Calculated properties

Task: estimate the DFT (PBEsol) result for AgAlSe₂ (space group P4₂/m, no. 84) (remark: without LO-TO splitting).
Answer: highest Γ-point phonon frequency 427 cm-1

Q: What does DFT-LDA give for alpha-Ti (space group P6₃/mmc, no. 194) (remark: without LO-TO splitting)?
A: The highest Γ-point phonon frequency is 210 cm-1.

Task: estimate the rVV10 result for BiSbSe2Te (space group P21/m) (at 2 GPa) (remark: without LO-TO splitting).
Answer: highest Γ-point phonon frequency 176 cm-1
As measured, BiSbSe2Te (alloy, R-3m) at ambient pressure has a highest zone-centre phonon of 186.6 cm⁻¹ (5 K, Raman).

Q: What does MACE-MPA-0 (machine-learned potential) give for CrSn₄ (space group Im-3m, no. 229) (remark: without LO-TO splitting)?
A: The highest Γ-point phonon frequency is 220 cm-1.